Calculated properties

Within GW (G0W0 from r2SCAN), Ge2SiN4 [I-42d, #122] is found to have a computed band gap of 4.56 eV.

TiWS3Se [R3m, #160] was studied in r2SCAN+D3(BJ), where its lattice constant a equals 3.279 Å, its lattice constant c equals 36.81 Å, its density equals 5.914 g/cm³ and its mean distance to the nearest neighbour equals 2.436 Å.

PbCdSTe [R3m, #160] (biaxial ε∥ = -1.5%, (0001) plane) was studied in MACE-MPA-0 (machine-learned potential), where its energy relative to the unstrained cell equals 2.561 meV/atom and its mean in-plane stress, positive in tension equals -0.978 GPa.

NbMoWPt2Si6 [P1] (P1 order with 0% unlike pairs) was studied in HSEsol (remark: doubtful: the average over energy may be far from the value at the Fermi level itself, and can even change the other way), where its density of states within about 0.4 eV of the Fermi level equals 0.359 states/eV per atom.

InAl3B2N6 [P3m1, #156] (pressurized to 10 GPa) was studied in r²SCAN, where its volume equals 9.3 Å³/atom.

C4H6N6O3 [C2/c, #15] was studied in rVV10 (remark: doubtful), where its hole mass (harmonic mean over directions) equals 4.382 m_e.

Within HSE, Cu2ZnGeS4 [Ama2, #40] (under biaxial strain of -3% in the (001) plane, other dimensions fixed) is found to have a computed band gap of 1.87 eV. As measured, unstrained Cu2ZnGeS4 (orthorhombic, Pmn21) has a band gap of 2.1 eV.

In2GaAl2BAs6 [P1] (Cm order with 30% unlike pairs) was studied in PET-OMAD-S+D3(BJ) (machine-learned potential), where its volume equals 22.0 Å³/atom.

Pt4GeSe5 [R-3m, #166] was studied in r2SCAN+SOC, where its computed band gap equals 0.00 eV.

Within M08-HX, Cd5HgS5Te [P3m1, #156] is found to have a computed smallest direct gap of 2.580 eV.

Cs2GeTe2 [Ibam] was studied in HSE, where its volume equals 47.3 Å³/atom.

Within rVV10, USbSe [P4/nmm] is found to have a volume of 26.5 Å³/atom. In the lab, it shows a volume of 25.20 Å³/atom (diffraction).

VNO5 [P4/nmm] was studied in SevenNet-0+D3(BJ) (machine-learned potential), where its elastic constant C44 equals 24.64 GPa, its Poisson's ratio (Hill average) equals 0.257, its longitudinal speed of sound in a polycrystal equals 6.767 km/s, its transverse speed of sound in a polycrystal equals 3.873 km/s and its elastic Debye temperature equals 579.4 K.

Within MACE-MPA-0 (machine-learned potential), CaLu2TiP4 [P2/m] is found to have an energy of formation of -1.25 eV/atom.

MgY2HfO6 [R-3, #148] was studied in r²SCAN, where its elastic constant C13 equals 39.53 GPa, its elastic constant C33 equals 137.7 GPa, its elastic constant C44 equals 51.60 GPa, its Poisson's ratio (Hill average) equals 0.246, its longitudinal speed of sound in a polycrystal equals 5.837 km/s and its transverse speed of sound in a polycrystal equals 3.385 km/s.

Within LDA, gray As [R-3m, #166] (biaxial ε∥ = +1.2%, (0001) plane) is found to have a volume of 20.6 Å³/atom. Measurements on unstrained As (R-3m) find a volume of 21.30 Å³/atom (4 K, diffraction).

Within HSE, C15 ZrCo2 [Fd-3m] (+1.5% biaxial strain in the (001) plane) is found to have a density of states within about 0.2 eV of the Fermi level of 0.861 states/eV per atom, an energy relative to the unstrained cell of 4.011 meV/atom and a mean in-plane stress, positive in tension of 3.242 GPa.

Within BEEF-vdW, LaZr2Pd2 [I4/mmm] is found to have a volume of 24.2 Å³/atom.

Within MACE-MPA-0 (machine-learned potential), TiNbInC [P-3m1, #164] is found to have an elastic constant C44 of 69.26 GPa, a Poisson's ratio (Hill average) of 0.279, a longitudinal speed of sound in a polycrystal of 5.932 km/s, a transverse speed of sound in a polycrystal of 3.282 km/s and an elastic Debye temperature of 434.2 K.

Within r2SCAN+rVV10, Pd3Ni3GeSi5 [P4mm, #99] (-3.6% strain applied along the [110] axis) is found to have a volume of 12.7 Å³/atom.

TiRuBr6 [P-31m, #162] (biaxial ε∥ = -0.5%, (0001) plane) was studied in r2SCAN+rVV10, where its strain normal to the (0001) plane equals 0.121 %.

zinc-blende Si0.5Ge0.5 [F-43m, #216] (+1% strain applied along the [001] axis) was studied in Tersoff (force field), where its energy relative to the unstrained cell equals 0.721 meV/atom and its uniaxial stress, positive in tension equals 1.092 GPa.

Within GGA-PBEsol, ZrTiFe2Ir2In2 [P-4m2, #115] is found to have a density of states within about 0.2 eV of the Fermi level of 0.285 states/eV per atom.

Within PBE0, AgBiSiSe4 [I-4] (on the lattice of AgInSiSe4) is found to have a computed smallest direct gap of 2.553 eV.

Ti6Ge2Si [P-62m, #189] was studied in r2SCAN-L, where its volume equals 16.1 Å³/atom.

SrCaCu4O6 [Pmm2, #25] was studied in WC, where its density of states within about 0.4 eV of the Fermi level equals 0.299 states/eV per atom.

Within SevenNet-0 (machine-learned potential), UAl3 [Pm-3m, #221] (+2.25% strain applied along the [001] axis) (remark: not the ground state) is found to have a lowest optical phonon at the zone centre (negative if imaginary) of 115.6 cm⁻¹.

Within r2SCAN+D3(BJ)-ATM, C7H4I2Se [P2_1/m, #11] (remark: without LO-TO splitting) is found to have a top optical phonon of 3170 cm-1.

BaSrGa2F10 [Imm2, #44] was studied in GGA-PBEsol, where its mean electron mass equals 0.58 m_e.

Within PET-OMat-S (machine-learned potential), TiTaRu2Si4 [P4mm] is found to have a shear modulus (Hill average) of 85.70 GPa, a Young's modulus (Hill average) of 212.3 GPa, an elastic constant C11 of 212.3 GPa, an elastic constant C12 of 80.00 GPa, an elastic constant C13 of 95.82 GPa and an elastic constant C33 of 260.8 GPa.

LiAgBa2Te2F2 [P-4m2, #115] was studied in PET-MAD-S 1.6 (machine-learned potential), where its energy of formation equals -2.43 eV/atom.

Within r²SCAN, Pb7SSe5Te [R3m, #160] is found to have a volume of 29.8 Å³/atom.